Simulation summary

Formula  Space group  System  Functional  Result  experiment
Cs₅GeO₃(NH)(NH₂)  C2/m, no. 12  gap: HSE06, wavelength: 589, thickness: 500  an independent-particle absorption spectrum (r2SCAN, shifted to HSE06's gap)  calculated offset of the absorption edge above Eg 0.83 eV; real part of the complex refractive index at 589 nm 1.79; birefringence value (Δn) at λ = 589 nm 0.050  -
chromium tin selenide Cr₂SnSe₅  Pca2₁, no. 29  -  r2SCAN+rVV10  calculated direct gap Eg^dir 0.54 eV  -
nickel palladium fluoride NiPd₂F₆  P4₂/mnm, no. 136  -  r2SCAN+U  incompressibility 103 GPa  -
W3Ge2  P21/m  no spin  r²SCAN  calculated energy band gap 0.0 eV  -
SrCo₃(P₂O₇)₂  P2₁/c, no. 14  -  r2SCAN+U  maximum local magnetic moment 2.65 μB; net magnetization 0.00 T; lowest energy among non-FM spin configurations, referenced to FM -2 meV per magnetic atom  -
barium zinc antimonide Ba₂ZnSb₂  Ibam, no. 72  -  r2SCAN+rVV10  volume 36 Å3/atom  volume 35.37 Å³/atom (200 K, diffraction)
BiGeTe₃  R3̄, no. 148  -  r2SCAN+rVV10  density 6.51 g/cm3; energy above the convex hull of competing phases -30 meV per atom; E_coh 3.02 eV atom⁻¹  -
Cu₃OCl₂  C2/c, no. 15  -  r2SCAN+U  volume 16 Å3/atom  -
strontium chromium tin arsenide SrCrSnAs₂  I4mm, no. 107  -  r²SCAN  density 5.70 g/cm3; energy above the convex hull of competing phases 156 meV per atom; E_coh 3.40 eV atom⁻¹; density of states at the Fermi level 0.11 per eV per atom  -
AgSbSe  P2₁/c, no. 14  -  r2SCAN+rVV10  shear modulus G 21 GPa; E-modulus 54 GPa  -
perovskite BaZrS₃  -  -  HSEsol  net magnetization 0.0 μB/atom  -
scandium chromium molybdenum nitride Sc₂CrMoN₅  P2₁/c, no. 14  -  r²SCAN  maximum local magnetic moment 2.18 μB; net magnetization 0.00 T; lowest energy among non-FM spin configurations, referenced to FM -41 meV per magnetic atom  -
Pt2Ga3Si  Pn-3m  -  r²SCAN  enthalpy of formation -0.6 eV atom⁻¹  -
copper beryllium oxide Cu₂Be₇O₉  P4̄b2, no. 117  -  r2SCAN+U  maximum local magnetic moment 0.64 μB; net magnetization 0.00 T; lowest energy among non-FM spin configurations, referenced to FM -36 meV per magnetic atom  -
P₄O₁₀  I4̄3m, no. 217  -  a fit to the RPA's screening (on r2SCAN's bands)  screening parameter 1.32 Å⁻¹  -
zircon-type YVO₄  -  -  r²SCAN  enthalpy of formation -3.3 eV atom⁻¹  -